orthorhombic ordered Sr0.5Ca0.5Mn2P2 in Cmmm; PBEsol+DMFT; highest long-lived on-site d-electron moment in the paramagnetic (PM) phase 1.161 μB; maximum short-time (τ = 0) d-shell moment 2.203 μB; QP mass enhancement 2.576
wurtzite CdO in P63mc; SCAN+rVV10; volume 16.2 Å3/atom [observed: CdO (Fm-3m): volume = 12.95 Å³/atom (diffraction)]
orthorhombic Na2 Pd3 Se4 in Fmmm; HISS; volume 23.3 Å3/atom
SrAl2SnSi in I4mm; PBEsol; volume 22.8 Å3/atom
tetragonal ordered Mg0.25Zn0.75Se in P-4m2; SevenNet-l3i5 (machine-learned potential); G_Hill 18.42 GPa; E_VRH 49.49 GPa; c11 83.11 GPa; c12 27.74 GPa; c13 45.57 GPa; c33 70.77 GPa
trigonal ordered Na0.5Rb0.5Te0.5Se0.5 in P3m1; HSE06; E_form -0.83 eV atom⁻¹
orthorhombic ordered In0.2Al0.8Sb0.2As0.8 in Imm2, +1.5% equibiaxial strain in (001); PBEsol; volume 25.4 Å3/atom
orthorhombic Al1 Ga1 O3 in Cmc2_1; HSE06+D3(BJ); volume 9.7 Å3/atom
hexagonal Ge1 Mg1 Te2 in P6_3mc; r²SCAN+rVV10 (remark: without LO-TO splitting); highest-frequency Γ mode without LO–TO splitting 281 cm⁻¹
rhombohedral As2 Ba1 O11 Sb2 in R-3m; DD-PBE0; computed minimum direct band gap 4.470 eV
rhombohedral Cs1 S2 Sc1 in R-3m; PET-OMat-S (machine-learned potential); E_form -1.69 eV atom⁻¹
Ta4C in I41/amd, on the lattice of V4C; AM05; density of states N(E) averaged over approximately E_F ± 0.2 eV 0.571 states/eV per atom